Simulation summary

WC gives Cd2Fe3Si (R-3m) (+2.4% biaxial strain in the (0001) plane, other dimensions held) a net magnetic moment μ of 1.1 Bohr magnetons per atom.

PBEsol predicts that Gd1 Na1 Se2 (R3̄m) ((0001) in-plane biaxial strain of -1.6%) has a net magnetic moment μ of 1.8 Bohr magnetons per atom.

DD-r2SCANH predicts that Cu1 Gd1 O2 (P6₃/mmc) (at 1.5 GPa) has a net magnetic moment μ of 1.8 Bohr magnetons per atom.

MS1 predicts that Cl4 O4 Sc3 V1 (Fmm2) has a net magnetic moment μ of 0.2 Bohr magnetons per atom.

LDA gives TaCo2Al (Fm-3m) a net magnetic moment μ of 0.3 Bohr magnetons per atom. In the lab, TaCo2Al (Fm-3m) shows a saturation moment per atom of 0.375 μB.

PBEsol gives Cr1 Rh2 (Immm) (with the lattice vectors of MoRh₂) a net magnetic moment μ of 0.1 Bohr magnetons per atom.

r2SCAN predicts that Al2 Cu1 Pd1 Ti2 (C2/m) (with the lattice vectors of Zr₂CuPdAl₂) has a net magnetic moment μ of 0.5 Bohr magnetons per atom.

r2SCAN predicts that Mn3GaN (P-4m2) (on the lattice of Mn3AgN) has a net magnetic moment μ of 0.0 Bohr magnetons per atom.

PBEsol gives Ba2TiMnSe6 (P-3m1) (+0.75% biaxial strain in the (0001) plane) (remark: not the ground state) a net magnetic moment μ of 0.3 Bohr magnetons per atom.

HSE06 predicts that As2 Ca1 Ni1 V1 (I4̄m2) has a net magnetic moment μ of 0.3 Bohr magnetons per atom.

r2SCAN gives Fe1 Mn3 Rh2 (P4/mmm) a net magnetic moment μ of 2.5 Bohr magnetons per atom.

TASK gives Al1 Fe2 Ga1 (I4/mmm) a net magnetic moment μ of 1.1 Bohr magnetons per atom.

HISS predicts that MnCo4Ga3 (R-3m) (-3.6% biaxial strain in the (0001) plane) has a net magnetic moment μ of 1.4 Bohr magnetons per atom.

r2SCAN predicts that DyAu3Ga2 (P6/mmm) has a net magnetic moment μ of 0.8 Bohr magnetons per atom.

PBEsol gives Mn1 Ni4 Pt1 (Cmmm) (under uniaxial strain of +1.5% in the [100] direction, other dimensions fixed) a net magnetic moment μ of 1.0 Bohr magnetons per atom.

LDA predicts that Gd1 S1 Sn1 (P4/nmm) has a net magnetic moment μ of 2.3 Bohr magnetons per atom.